Simulation summary

Q: What does PBE give for bcc Fe (Im-3m)?
A: The magnetic moment is 2.12 μB per atom.
When it is measured, the saturation moment per atom is 2.22 μB (magnetization).

Task: estimate the optB88-vdW result for MoNbTi₂O₈ (C2/m) (pressure: 2 GPa).
Answer: magnetic moment 0.17 μB per atom

Q: What does r2SCAN give for TiRuO₄ (Cmmm)?
A: The magnetic moment is 0.33 μB per atom.

Task: estimate the PBE result for TaMnPb2Si2 (C2/m).
Answer: magnetic moment 0.56 μB per atom

Q: What does PBE give for MnFe2Ni9 (Cmmm)?
A: The magnetic moment is 1.21 μB per atom.

Q: What does PBEsol give for HfTiCr2N4 (P2/m)?
A: The magnetic moment is 0.51 μB per atom.

Q: What does LDA give for MnFe₂Pt₃ (P2/m)?
A: The magnetic moment is 1.71 μB per atom.

Task: estimate the LDA result for FeCoPtNi (Pmmm).
Answer: magnetic moment 1.38 μB per atom
When Fe0.25Co0.25Ni0.25Pt0.25 (alloy, Fm-3m) is measured, the saturation moment per atom is 1.464 μB (magnetization isotherm at 50 K).

Q: What does rVV10 give for MnI₂ (C2/m)?
A: The magnetic moment is 0.00 μB per atom.

Task: estimate the SCAN result for LiMnO2 (P-1).
Answer: magnetic moment 0.00 μB per atom

Q: What does LDA (VWN) give for Mn₂GaB (Pmn2₁)?
A: The magnetic moment is 0.88 μB per atom.

Task: estimate the PBEsol result for L10 CoPt (P4/mmm) (spins antiparallel between neighbouring (110) planes).
Answer: magnetic moment 0.00 μB per atom
Experimentally, CoPt (P4/mmm) has a net moment of 1.2 μB/atom.